Rb2Pt3Tl4Pb in P6/mmm / r2SCAN / E_form: -0.19 eV/atom
4H-SiC:Al,Sn ([Al] = 10^17.5 cm⁻³, [Sn] = 10^17.2 cm⁻³, growth temperature 1700 °C, anion share 1) / r2SCAN / common logarithm of the number of holes per cubic centimeter: 17.09 / log₁₀ solid solubility (cm⁻³): 20.18 / supersaturation Δμ: 0.318 eV
CrB-type niobium monoboride(130) surface / PBE / work function Φ: 4.43 eV [measured: NbB (Cmcm): work function 3.58 eV (extrapolated to 0 K from linear high-temperature dependence)]
rosiaite-type lead metaantimonate / HSE06+D3 / volume per atom: 14.3 A^3/atom [measured: volume 14.54 Å³/atom (diffraction)]
SmRh2Si2 in I4/mmm / r2SCAN / crystallographic density Dx: 8.24 g/cm³ / energy above the convex hull of competing phases: -95 meV/atom / total density of states (TDOS) at EF: 0.47 per eV per atom
ZrO2: monoclinic ZrO2 with 2 Cl and 1 F added, and 2 O removed, in charge state +1, structure 3c6076 / r2SCAN / net change in energy since the start: -2.17 eV
1T-niobium disulfide / PBE / crystallographic density Dx: 4.00 g/cm³ / energy above the convex hull of competing phases: 33 meV/atom / energy of cohesion: 5.40 eV/atom / total density of states (TDOS) at EF: 0.65 per eV per atom [measured: NbS2 (phase not stated): density 4.4 g/cm³, cohesive energy 5.68 eV per atom]
IrSbTe in P2_13 / r2SCAN / volume per atom: 22.3 A^3/atom